* trigonal AlAsSiS (space group P3m1, No. 156), on the lattice of AlPSiS: HSE06+D3(BJ) calculated band gap 1.20 eV
* orthorhombic VPd2Ag (space group Fmmm, No. 69): PBEsol bulk modulus K 179 GPa
* rhombohedral ordered K0.5Na0.5NbO3 (space group R3m, No. 160): SevenNet-l3i5 (machine-learned potential) bulk modulus K 118 GPa; vs lab value: K0.5Na0.5NbO3 (alloy, Amm2): bulk modulus = 120.3 GPa (98% dense, resonant ultrasound spectroscopy)
* rhombohedral InAsO3 (space group R3m, No. 160): HSE06 volume per atom 15.7 Å³/atom